DFT results

AgNaSe (space group F$\bar{4}$3m, no. 216); r2SCAN meta-GGA; E$_f$: -0.7 eV/atom
LiCaN (space group F-43m); r2SCAN meta-GGA; E$_f$: -0.7 eV/atom; vs experiment: LiCaN (Pnma): formation enthalpy -217 kJ/mol (powder, high-temperature oxide melt drop solution calorimetry)
VCuBaS$_4$ (space group P4/nbm, no. 125); DFT (PBE); E$_f$: -1.2 eV/atom
VTiSb (space group P$\bar{3}$m1, no. 164); DFT (PBE); E$_f$: -0.2 eV/atom
InAuZr (space group F$\bar{4}$3m, no. 216); r2SCAN meta-GGA; E$_f$: -0.6 eV/atom
Co$_3$Fe$_6$Ti (space group Pmmm, no. 47); DFT (PBE); E$_f$: -0.1 eV/atom
Hf$_5$Zn$_2$O$_{11}$F$_2$ (space group P1, no. 1); HSE06 hybrid DFT; E$_f$: -3.2 eV/atom
BaLaNiO4 (space group I4mm); r2SCAN+U; E$_f$: -2.6 eV/atom
Na5RhO4 (space group C2/m); r2SCAN meta-GGA; E$_f$: -1.3 eV/atom
Gd6S11 (space group Pm); DFT (PBE); E$_f$: -1.8 eV/atom
Ca(OH)2 (space group Pca21); r2SCAN+rVV10; E$_f$: -2.0 eV/atom; vs experiment: Ca(OH)2 (P-3m1): formation enthalpy -986.1 kJ/mol (298.15 K, assessed experimental reference value)
Cr$_2$VGe (space group P4$_2$/mmc, no. 131); r2SCAN meta-GGA; E$_f$: -0.1 eV/atom
CdBaS$_2$ (space group P3m1, no. 156); r2SCAN meta-GGA; E$_f$: -1.5 eV/atom
La10Te9 (space group R-3m); r2SCAN+rVV10; E$_f$: -1.7 eV/atom
TlNaCl$_4$ (space group P2$_1$/c, no. 14); r2SCAN meta-GGA; E$_f$: -1.3 eV/atom
CuCoC$_2$O$_6$ (space group P2$_1$/c, no. 14); r2SCAN meta-GGA; E$_f$: -1.3 eV/atom
GdRbSiS$_4$ (space group P2$_1$, no. 4); r2SCAN+rVV10; E$_f$: -1.7 eV/atom
NiBa$_2$TeO$_6$ (space group Fm$\bar{3}$m, no. 225); r2SCAN meta-GGA; E$_f$: -2.1 eV/atom
Ga2Ti7O6 (space group C2/m); r2SCAN+rVV10; E$_f$: -2.4 eV/atom
SrSiB$_2$O$_6$ (space group P1, no. 1); r2SCAN meta-GGA; E$_f$: -2.9 eV/atom
B$_2$O$_3$ (space group P6$_3$/m, no. 176); r2SCAN+rVV10; E$_f$: -2.5 eV/atom; vs experiment: B2O3 (α (hexagonal), P3121): formation enthalpy -1272.8 kJ/mol (single crystal)
MnKCl$_4$ (space group R$\bar{3}$, no. 148); r2SCAN meta-GGA; E$_f$: -1.7 eV/atom
Mg2NaPCl2 (space group R-3m, No. 166); r2SCAN+rVV10; E$_f$: -1.6 eV/atom
V$_2$Se$_2$S (space group C2/m, no. 12); r2SCAN meta-GGA; E$_f$: -1.0 eV/atom